At the MACE-MPA-0+D3(BJ) (machine-learned potential) level, P incorporated on the Sb sublattice in AlSb (1 in 16) shows a ΔE_sub of -0.64 eV.

According to DFT-PBEsol, orthorhombic W2GeSi3 (space group Amm2) has a unit cell dimension a of 4.570 Å, a unit cell dimension b of 4.574 Å, a c of 7.918 Å, a density ρ of 10.53 g/cm3, an avg. NN distance rNN of 2.611 Å and a closest atom–atom distance of 2.591 Å.

According to optB88-vdW, the (100) surface of beta-Ga2O3 (space group C2/m) (11.9 Å film) has an electron affinity χ of 5.12 eV. When it is measured, the electron affinity is 4 eV (single crystal, (100) face, photoemission spectroscopy).

According to HSE03, SnSb2Te4 (space group R-3m) has a computed bandgap of 0.31 eV.

According to PBE+D3(BJ), rhombohedral BiSbTe3 (space group R3m) has an atomic volume of 32.3 Å³/atom.

At the DFT-r2SCAN level, Nb incorporated on the Ti sublattice (site 5 of 6) in monoclinic Ti3N2O3 (space group Cm) (16.7% Nb) (remark: doubtful: the moment doesn't fit the electron count, so bands are partly filled on this k-mesh) shows a total magnetization of the cell of 0.520 Bohr magnetons and a max. atomic spin moment ms of 0.127 Bohr magnetons.

According to DFT-PBEsol, orthorhombic WMo(001) (space group Imma) (4.4 Å film) has a work function of 4.57 eV.

At the r²SCAN+rVV10 level, Sb incorporated on the Te sublattice (site 3 of 3) in trigonal Hf2SeTe3 (space group P3m1) (1 in 12) shows a unit cell dimension a of 3.876 Å, a c of 13.78 Å, an average distance from the dopant site to its 3 nearest neighbors of 2.816 Å and a ΔV/V (per-atom volumes) of 0.979 %.

At the DFT-PBEsol level, Sc substituting for Zr in cubic BaZrO3 (space group Pm-3m) (1 in 8) shows a computed largest gap near EF of 3.259 eV and a computed occupied-unoccupied gap of 0.000 eV. Measurements on undoped BaZrO3 (cubic perovskite, Pm-3m) find a band gap of 5.3 eV.

According to DFT (LDA), AlGaPAs (space group R3m) has a highest zone-center phonon frequency of the computed cell of 451.3 cm⁻¹.

At the DFT-r2SCAN level, monoclinic HfSiN2O (space group P21) shows a unit cell dimension a of 5.849 Å, a unit cell dimension b of 5.064 Å and a c of 5.934 Å.

At the r²SCAN+rVV10 level, anti-Ruddlesden–Popper Ca4As2O(100) (space group I4/mmm) (11.2 Å film) shows a valence band maximum below the vacuum level of 2.98 eV.

According to DFT (LDA), a free-standing 2D crystal of Bi2TaNbSe8 (remark: doubtful: the cell and its end members may not have kept one structure) has an E_mix (reference: BiTaSe4 and BiNbSe4 sheets of the same type) of -0.460 meV atom⁻¹.

At the DFT-PBE level, Si substituting for Ge in YAl2Ge2 (space group P-3m1) (1 in 12) shows a ΔE_sub of 0.06 eV.

According to WC, L10 PtMn has a N(E) within ~0.4 eV of EF of 0.539 states/eV per atom, a spin polarization near the Fermi level of -8.06 % and a max. atomic spin moment ms of 3.805 Bohr magnetons. Experimentally, PtMn (P4/mmm) has an ordered moment of 4.3 μB (tetragonal, for Mn, 290 K).

According to DFT-PBE, a neutral La vacancy in hexagonal LaAuGe (space group P63mc) (24-atom cell, from the pure elements) has an energy of formation of 4.03 eV.